SrAlGe (P-6m2): calculated and measured properties

Lattice constant a: calculated: DFT (PBEsol) 4.287 Å; r2SCAN meta-GGA 4.297 Å; DFT (PBE) 4.33 Å | lab: 4.294 Å (X-ray diffraction); 4.294 Å (single crystal, 160 K, single-crystal X-ray diffraction)
Lattice constant c: calculated: DFT (PBE) 4.76 Å; r2SCAN meta-GGA 4.779 Å; DFT (PBEsol) 4.656 Å | lab: 4.72 Å (single crystal, 160 K, single-crystal X-ray diffraction)
Band gap: calculated: PBEsol+SOC 0.00 eV; TPSS 0.00 eV; DFT-LDA 0.00 eV; r2SCAN meta-GGA 0.00 eV; DFT (PBEsol) 0.00 eV; rev-vdW-DF2 0.00 eV; AM05 0.00 eV; LDA+SOC 0.00 eV; BLYP 0.00 eV; DFT (PBE) 0.00 eV; r2SCAN+rVV10 0.00 eV; PBEsol+D3(BJ) 0.00 eV; r2SCAN+SOC 0.00 eV | lab: 0 eV (a metal, no gap)
Debye temperature: calculated: r2SCAN meta-GGA 346 K | lab: 215 K (polycrystal, calorimetric, T^3 term of normal-state low-temperature heat capacity)